## Sn5GeN8 in Pm
HSE06+D3(BJ)-ATM results
computed band gap E_g: 1.56 eV

## Al5Ni2 in P63/mmc, no. 194
SevenNet-l3i5 (machine-learned potential) results
compression modulus: 114 GPa

## GaScZnO4 in Imma, no. 74
PBE results
average bond length from Sc to its 6 closest atoms: 2.106 angstrom

## (010)-oriented CrTaHfN3 surface in Imm2, no. 44, t_film = 4.4 Å
PET-OMat-S (machine-learned potential) results
specific surface energy: 1.31 J m⁻²

## (111)-oriented antifluorite potassium telluride surface, t_film = 9.5 Å
PBE results
IP: 3.52 eV

## Ni3Pt2PdGe2Si in Pm, no. 6
PBEsol results
electronic DOS in a window of about ±0.4 eV centered on the Fermi energy: 0.275 states/eV per atom
mixing energy relative to Pt3Ni3Ge2Si and Pd3Ni3Ge2Si in the Pm structure: -10.74 meV/atom

## (11-20)-oriented CuPt-ordered In2AsSb surface in R3m, no. 160, t_film = 4.5 Å
r2SCAN results
electron affinity χ: 3.58 eV

## GaSe (gallium(II) selenide) in P63/mmc, no. 194, (11-20)-oriented surface, t_film = 7.7 Å
PBE results
remark: doubtful: the cells may differ in a second way, such as a distortion that only some of them made, so their differences needn't come from the stated change
electron affinity χ: 4.31 eV
observed: GaSe (phase not stated): electron affinity = 3.35 eV

## NaTlO2 in R-3m
PBEsol results
lattice constant a: 3.368 angstrom
lattice constant c: 16.50 angstrom
observed: a = 3.35, c = 16.52 Å (α-NaFeO2 type)

## AgHF2 (silver hydrogen fluoride) in R-3m, no. 166
PBE results
computed maximum bandgap in the neighbourhood of the Fermi energy: 1.534 eV
computed highest occupied to lowest unoccupied eigenvalue gap: 1.534 eV

## A15 SnTa3, neutral Sn monovacancy, 32-atom host supercell, Sn-rich regime
MACE-MPA-0 (machine-learned potential) results
ΔE_f: 3.47 eV

## GeSi2C2Sn in P3m1, no. 156, neutral Ge monovacancy, 24-atom supercell
r2SCAN results
electronic DOS in a window of about ±0.4 eV centered on the Fermi energy: 0.178 states/eV per atom

## Ge4Si in C2/m, no. 12, neutral Si monovacancy, 30-atom host supercell, Si-rich regime
PBE results
remark: doubtful: it includes the strain energy of another functional's geometry
ΔE_f: 1.64 eV

## Co (cobalt), (001) thin film, thickness: approx. 14 Å
r2SCAN results
electronic DOS in a window of about ±0.2 eV centered on the Fermi energy: 0.649 states/eV per atom
spin polarization near the Fermi level: -60.60 %
maximum spin magnetic moment on a single atom: 1.994 μ_B

## (11-20)-oriented B2AsSb surface in P3m1, no. 156, t_film = 5.3 Å
LAK results
remark: doubtful: so small a gap may close between the k-points
computed band gap E_g: 0.04 eV

## 1T-hafnium disulphide, Sn-on-Hf substitution, 1/9 substitution
HSE06@PBE results
computed maximum bandgap in the neighbourhood of the Fermi energy: 1.102 eV
computed highest occupied to lowest unoccupied eigenvalue gap: 1.102 eV
observed: undoped HfS2 (P-3m1): band gap = 1.7 eV